DFT results

compound & symmetry & case & method & remark & result & lab value \\
\hline
SrAl2S4 & C2/c & - & an estimate of Ce³⁺'s light (r2SCAN+U ΔSCF and a learned potential's force constants, scaled to measurement) & - & estimated E$_{em}$ (Ce³⁺, 5d→4f) 2.87 eV & - \\
WTeO$_6$ & R-3, No. 148 & - & r2SCAN+U & - & enthalpy of formation -1.60 eV/atom & - \\
Zn$_4$Cu$_4$Ni & I4/mmm, No. 139 & - & DFT (r2SCAN) & - & mean atomic volume 12.2 A^3/atom & - \\
TiHfB$_4$ & P6/mmm, No. 191 & - & DFT (r2SCAN) & - & net magnetic moment μ 0.00 Bohr magnetons per atom & - \\
CdZnTe2 & I-42d & - & an optimally tuned hybrid (PBE-based, with a spin-orbit correction) & - & theoretical E$_g$^dir − E$_g$ (optimally tuned hybrid) 0.00 eV & - \\
TaGa$_4$Zn$_8$Sb$_3$N$_{16}$ & P-4, No. 81 & N vacancy (V$_\text{N}$) & a hydrogen-like model (on r2SCAN's band mass) & a hydrogen-like estimate & DD-RSH-CAM energy separation between the deepest anion vacancy level and the nearer band edge 0.02 eV; donor level below the CBM (DD-RSH-CAM) 0.02 eV & - \\
Al$_2$Os$_3$Ti & P-3m1, No. 164 & - & DFT (r2SCAN) & - & crystallographic density D$_x$ 13.44 g/cm³; E$_{hull}$ (compound itself excluded from the hull) 2 meV/atom; energy of cohesion 6.60 eV/atom; electronic DOS g(E$_F$) 0.54 per eV per atom & - \\
Nb$_{12}$Sb$_7$Te$_{21}$ & R3m, No. 160 & - & DFT (r2SCAN) & - & crystallographic density D$_x$ 7.95 g/cm³; E$_{hull}$ (compound itself excluded from the hull) 24 meV/atom; energy of cohesion 4.02 eV/atom; electronic DOS g(E$_F$) 0.16 per eV per atom & - \\
orthorhombic K2 S3 Ti1 & Cmcm & - & r2SCAN+rVV10 & - & net magnetic moment μ 0.00 Bohr magnetons per atom & - \\
Be$_3$W$_2$Si & P4$_3$32, No. 212 & - & DFT (r2SCAN) & - & enthalpy of formation -0.27 eV/atom & - \\
GaTlTe$_2$ & I4/mcm, No. 140 & - & r2SCAN+rVV10 & - & mean atomic volume 30.8 A^3/atom & volume = 30.48 Å³/atom (diffraction) \\
Li3Mn3O8 & Pmna & neutral O vacancy & DFT (r2SCAN) & - & change in total supercell magnetisation on introducing a vacancy 2 μ_B & - \\
LuGdRbCsO$_4$ & Pmma, No. 51 & - & r2SCAN+rVV10 & - & B$_0$ 91 GPa & - \\
SnIn$_4$Se$_2$S$_6$ & Cm, No. 8 & - & r2SCAN+rVV10 & - & rigidity modulus 22 GPa; modulus of elasticity in tension 58 GPa & - \\
KLa2AgTe4 & P21/c & - & hybrid DFT (HSE06) & - & theoretical energy band gap 1.98 eV & - \\
Ta$_2$AgNaO$_6$(001) surface & C2/m, No. 12 & - & DFT (r2SCAN) & - & surface energy γ 0.71 J/m2 & - \\
MoW & Cmmm, No. 65 & dilute-limit Zn incorporation & DFT (r2SCAN) & - & E$_{sol}$(Zn) 0.81 eV; ΔH$_{sol}$(Zn) at saturation 0.92 eV; Zn-induced volume change per dopant atom -1.6 Å3; binding energy between a vacancy and a solute Zn atom 0.20 eV & - \\
Fe3Co7 & P4/mmm & - & DFT (r2SCAN) & - & enthalpy of formation -0.12 eV/atom & - \\
V$_3$La$_4$SiO$_{16}$ & C2, No. 5 & element: V & PBEsol+U+V (U and V by linear response) & - & maximum local magnetic moment (PBEsol+U+V) 0.27 μ_B & - \\
Hf$_3$Lu$_2$CaN$_6$ & C2/m, No. 12 & - & DFT (r2SCAN) & - & enthalpy of formation -1.96 eV/atom & - \\
PaS$_2$I & Cmcm, No. 63 & - & hybrid DFT (HSE06) & - & theoretical energy band gap 0.77 eV & - \\
RhAsSe & P2$_1$, No. 4 & - & r2SCAN+rVV10 & - & crystallographic density D$_x$ 8.10 g/cm³; E$_{hull}$ (compound itself excluded from the hull) 19 meV/atom; energy of cohesion 4.52 eV/atom & RhAsSe (pyrite-type derivative): density = 8.16 g/cm³ (298 K, X-ray density) \\
Sr$_3$P$_2$O(100) surface & P4/mbm, No. 127 & - & DFT (r2SCAN) & - & surface energy γ 0.73 J/m2 & - \\
InCuPt$_2$ & P4/mmm, No. 123 & - & DFT (r2SCAN) & - & crystallographic density D$_x$ 15.31 g/cm³; E$_{hull}$ (compound itself excluded from the hull) 9 meV/atom; energy of cohesion 4.84 eV/atom; electronic DOS g(E$_F$) 0.26 per eV per atom & - \\
HfZr2N4 & Cmcm & - & hybrid DFT (HSE06) & - & theoretical minimum vertical gap between the valence and conduction bands 0.99 eV; theoretical energy gap including spin-orbit interaction 0.75 eV; crystallographic density D$_x$ 8.21 g/cm³; E$_{hull}$ (compound itself excluded from the hull) 55 meV/atom & - \\
Nb4W2AuHg & Pmma & - & DFT (r2SCAN) & - & enthalpy of formation 0.03 eV/atom & - \\
TiAl2Ge & I4/mmm & (114) surface & DFT (r2SCAN) & - & surface energy γ 1.34 J/m2 & - \\
KTiO$_4$H$_3$(10-14) surface & R-3, No. 148 & - & DFT (r2SCAN) & perhaps lowered by a distortion & surface energy γ 0.28 J/m2 & - \\
AlIn$_3$O$_6$ & Ia-3, No. 206 & - & DFT (r2SCAN) & - & net magnetic moment μ 0.00 Bohr magnetons per atom & - \\
GaCuK$_2$As$_2$ & Ibam, No. 72 & - & r2SCAN+rVV10 & - & theoretical energy band gap 0.96 eV & - \\
AcO & R-3m, No. 166 & - & r2SCAN+rVV10 & - & rigidity modulus 31 GPa; modulus of elasticity in tension 83 GPa & - \\
InN & Pm-3n, No. 223 & - & hybrid DFT (HSE06) & - & theoretical minimum vertical gap between the valence and conduction bands 0.97 eV & InN (P63mc): band gap = 0.7 eV (approximate) \\